Computed values

Formula & Space group & Case & lab value & Method & Remark & Result \\
\hline
ordered ScP0.5As0.5 & P4/mmm & Sb on the As site (Sb_As), 1 in 8 & - & r²SCAN & - & average DOS within approximately ±0.4 eV of the Fermi level 0.113 states/eV per atom \\
ordered In0.8Ga0.2As & I-4 & (100)-oriented surface, 9.5 Å film & In0.8Ga0.2As (alloy, zinc blende, F-43m): band gap 0.51 eV (film, 300 K, photoluminescence) & PBEsol & - & calculated band gap 0.72 eV \\
CrNiGe & Cmcm & neutral vacancy on the Ni sublattice (V_Ni), 24-atom cell & - & PBEsol & - & average DOS within approximately ±0.4 eV of the Fermi level 0.683 states/eV per atom; net magnetic moment of the simulation cell (spin only) 0.000 Bohr magnetons; largest on-site spin moment 2.358 Bohr magnetons \\
PtCoGe & - & film with its surfaces parallel to the (010) planes, about 9 Å thick (on the ordered crystal's own axes), with Ni for the outermost Co & - & PBEsol & - & work function 4.98 eV \\
Y2Pt & Pnma & (001) surface, 17.4 Å film & - & PBEsol & - & work function 2.91 eV \\
wurtzite LiBr & - & (10-10)-oriented surface, 7.2 Å film & - & PBEsol & - & conduction band minimum below the vacuum level 2.14 eV \\
Hf2AgZn2 & P4/mbm & (100)-oriented surface, 10.0 Å film & - & r²SCAN & - & mean nearest-neighbour (NN) spacing 2.633 angstrom; film thickness (nucleus to nucleus) 8.699 angstrom; shortest interatomic distance 2.497 angstrom \\
Ta3W4Cr & P4/mmm & (110)-oriented surface, 11.1 Å film & - & HSE06 & - & work function 4.89 eV \\
Hf2ZrNi & P4/mmm & (110) surface, 4.5 Å film & - & PBEsol & - & work function 4.05 eV \\
VGe2 & P6222 & (11-20)-oriented surface, 8.7 Å film & - & HSE06 & - & work function 4.30 eV \\
LaYPd2In4 & Amm2 & (010)-oriented surface, 9.1 Å film & - & r²SCAN & - & mean nearest-neighbour (NN) spacing 2.812 angstrom; film thickness (nucleus to nucleus) 7.144 angstrom; shortest interatomic distance 2.721 angstrom \\
Cd2Zn4STe2Se3 & Cm & - & - & Stillinger-Weber (force field) & - & bulk modulus 67 GPa \\
MgBeCdSe3 & Cc & - & - & PBEsol & - & formation energy from the elements -0.83 eV/atom \\
BaCoO3 & Cmcm & (100)-oriented surface, 8.5 Å film & - & vdW-DF-C09 & - & average DOS within approximately ±0.2 eV of the Fermi level 0.819 states/eV per atom; spin polarisation near the Fermi level -41.50 %; largest on-site spin moment 1.404 Bohr magnetons \\
ordered Cd2Zr0.25Ti0.75O4 & P2 & - & - & r²SCAN & - & D_calc 6.129 g/cm3; mean nearest-neighbour (NN) spacing 2.051 angstrom; cell length a 6.518 angstrom; lattice constant b 6.519 angstrom; c lattice constant 8.864 angstrom; conventional unit cell angle β 90.58 degrees \\
ZnPbF6 & R-3 & (10-10)-oriented surface, 7.6 Å film & - & HISS+SOC & doubtful: it includes the strain energy of another functional's geometry & surface energy σ 0.63 J m-2 \\